Simulation summary

With DFT (r2SCAN), we obtain for B substituting for Zn in Hg3Zn3Se3Te2S (P31m) (1 in 9) a unit-cell edge length a of 7.276 angstrom, a c lattice constant of 7.021 angstrom, an average nearest-neighbor distance at the 4-coordinate dopant site of 2.209 angstrom and a ΔV_atom/V_atom of -1.273 %.

With DFT (r2SCAN), we obtain for tetragonal Te (#123) a V/N of 32.4 Å3/atom. When Te (P3121) is measured, the volume is 34.00 Å³/atom (diffraction).

Calculations on orthorhombic Zn2Ni2TiSiO8 (#44) with hybrid DFT (HSE06) yield a net spin moment of 0.29 μB/atom.

Calculations on tetragonal CSi5N8 (#82) with DFT-PBEsol yield a unit-cell edge length a of 6.370 angstrom and a c lattice constant of 6.162 angstrom.